Computed values

HSE06, on the structure from r2SCAN, of the electrons alone, at long wavelengths predicts that La2Ti4O11 (R-3c, no. 167) has a birefringence in HSE06 of 0.069 and a refractive index in HSE06 of 2.354. HSE06, on the structure from r2SCAN+rVV10, of the electrons alone, at long wavelengths gives SbSe2 (C2/m, no. 12) a birefringence in HSE06 of 1.177 and a refractive index in HSE06 of 3.649. HSE06, on the structure from r2SCAN, of the electrons alone, at long wavelengths gives GdAuO3 (Pbcm) a birefringence in HSE06 of 0.410 and a refractive index in HSE06 of 2.219. HSE06, on the structure from r2SCAN, of the electrons alone, at long wavelengths gives Li3TaO4 (trilithium tantalate) (P2/c, no. 13) a birefringence in HSE06 of 0.146 and a refractive index in HSE06 of 1.862. HSE06, on the structure from r2SCAN, of the electrons alone, at long wavelengths predicts that ilmenite-type LiNbO3 (R-3) has a birefringence in HSE06 of 0.353 and a refractive index in HSE06 of 1.988. When LiNbO3 (R3c) is measured, the size of the birefringence is 0.09 (single crystal, at 589 nm) and the refractive index is 2.3 (at 488 nm, 298 K). HSE06, on the structure from r2SCAN, of the electrons alone, at long wavelengths predicts that GdTa3O6 (P6_322, no. 182) has a birefringence in HSE06 of 0.904 and a refractive index in HSE06 of 2.705. HSE06, on the structure from r2SCAN+rVV10, of the electrons alone, at long wavelengths predicts that InTeSe (P2_1/c, no. 14) has a birefringence in HSE06 of 1.085 and a refractive index in HSE06 of 3.399. HSE06, on the structure from r2SCAN, of the electrons alone, at long wavelengths predicts that Gd2Ni2O7 (Fd-3m, no. 227) has a birefringence in HSE06 of 0.000 and a refractive index in HSE06 of 3.025. HSE06, on the structure from r2SCAN, of the electrons alone, at long wavelengths gives GdBiFe2O6 (P2_1/m, no. 11) a birefringence in HSE06 of 0.047 and a refractive index in HSE06 of 2.441. HSE06, on the structure from r2SCAN, of the electrons alone, at long wavelengths gives Si2O3 (disilicon trioxide) (R-3c, no. 167) a birefringence in HSE06 of 0.035 and a refractive index in HSE06 of 1.610. Experimentally, Si2O3 (phase not stated) has a refractive index of 1.55 (film, at 550 nm, substrate at 303 K). HSE06, on the structure from r2SCAN+rVV10, of the electrons alone, at long wavelengths predicts that 2H-MoSe2 (P63/mmc) has a birefringence in HSE06 of 1.414 and a refractive index in HSE06 of 3.544. In the lab, it shows a size of the birefringence of 1.44 (layered, uniaxial, at 1550 nm, optically negative, spectroscopic ellipsometry) and a refractive index of 4.8 (2H, at 630 nm, Kramers-Kronig reflectivity). HSE06, on the structure from r2SCAN, of the electrons alone, at long wavelengths gives GaN (gallium mononitride) (Fm-3c, no. 226) a birefringence in HSE06 of 0.000 and a refractive index in HSE06 of 1.926. In the lab, GaN (wurtzite, P63mc) shows a refractive index of 2.3 (at 1550 nm). HSE06, on the structure from r2SCAN, of the electrons alone, at long wavelengths predicts that K2Ti2O5 (potassium dititanate) (C2/m, no. 12) has a birefringence in HSE06 of 0.081 and a refractive index in HSE06 of 1.777. HSE06, on the structure from r2SCAN, of the electrons alone, at long wavelengths gives GdMn2O5 (Pbam, no. 55) a birefringence in HSE06 of 0.285 and a refractive index in HSE06 of 2.298. HSE06, on the structure from r2SCAN+rVV10, of the electrons alone, at long wavelengths predicts that RhPS (R3, no. 146) has a birefringence in HSE06 of 0.013 and a refractive index in HSE06 of 3.675. HSE06, on the structure from r2SCAN, of the electrons alone, at long wavelengths gives SiC3 (P42/nmc) a birefringence in HSE06 of 0.077 and a refractive index in HSE06 of 2.056. HSE06, on the structure from r2SCAN+rVV10, of the electrons alone, at long wavelengths gives ReTeSe (F-43m, no. 216) a birefringence in HSE06 of 0.000 and a refractive index in HSE06 of 3.854. HSE06, on the structure from r2SCAN, of the electrons alone, at long wavelengths predicts that pyrochlore gadolinium stannate has a birefringence in HSE06 of 0.000 and a refractive index in HSE06 of 1.985. HSE06, on the structure from r2SCAN+rVV10, of the electrons alone, at long wavelengths predicts that CrMo7Te16 (P-6m2, no. 187) has a birefringence in HSE06 of 1.484 and a refractive index in HSE06 of 3.973. HSE06, on the structure from r2SCAN, of the electrons alone, at long wavelengths gives Ti6Sn7O26 (P2_1/c, no. 14) a birefringence in HSE06 of 0.119 and a refractive index in HSE06 of 2.158. HSE06, on the structure from r2SCAN, of the electrons alone, at long wavelengths predicts that GdCuO3 (Pbcm) has a birefringence in HSE06 of 0.555 and a refractive index in HSE06 of 2.316. HSE06, on the structure from r2SCAN+rVV10, of the electrons alone, at long wavelengths predicts that Bi3TaO7 (C222_1, no. 20) has a birefringence in HSE06 of 0.044 and a refractive index in HSE06 of 2.377. HSE06, on the structure from r2SCAN+rVV10, of the electrons alone, at long wavelengths predicts that 2H-GeSi has a birefringence in HSE06 of 0.135 and a refractive index in HSE06 of 3.462. HSE06, on the structure from r2SCAN, of the electrons alone, at long wavelengths predicts that La2YWO3N3 (P2_1, no. 4) has a birefringence in HSE06 of 0.166 and a refractive index in HSE06 of 2.401. HSE06, on the structure from r2SCAN+rVV10, of the electrons alone, at long wavelengths gives Sc2Zr8Ir9AuSb10 (Cm, no. 8) a birefringence in HSE06 of 0.011 and a refractive index in HSE06 of 3.733. HSE06, on the structure from r2SCAN+rVV10, of the electrons alone, at long wavelengths predicts that Rb3Er2Cl9 (P-3m1, no. 164) has a birefringence in HSE06 of 0.013 and a refractive index in HSE06 of 1.641. HSE06, on the structure from r2SCAN+rVV10, of the electrons alone, at long wavelengths gives MnTaTe (F-43m, no. 216) a birefringence in HSE06 of 0.000 and a refractive index in HSE06 of 4.532. HSE06, on the structure from r2SCAN, of the electrons alone, at long wavelengths predicts that PaCoSn (F-43m, no. 216) has a birefringence in HSE06 of 0.000. HSE06, on the structure from r2SCAN, of the electrons alone, at long wavelengths gives GdAu3O6 (I41/a) a birefringence in HSE06 of 0.289 and a refractive index in HSE06 of 2.396. HSE06, on the structure from r2SCAN+rVV10, of the electrons alone, at long wavelengths predicts that RuI2 (ruthenium diiodide) (P-3m1, no. 164) has a birefringence in HSE06 of 0.628 and a refractive index in HSE06 of 2.696. HSE06, on the structure from r2SCAN, of the electrons alone, at long wavelengths gives Gd2Po4O11 (C2/c, no. 15) a birefringence in HSE06 of 0.083 and a refractive index in HSE06 of 2.362. HSE06, on the structure from r2SCAN, of the electrons alone, at long wavelengths gives pyrochlore Gd2Mn2O7 a birefringence in HSE06 of 0.000 and a refractive index in HSE06 of 2.518.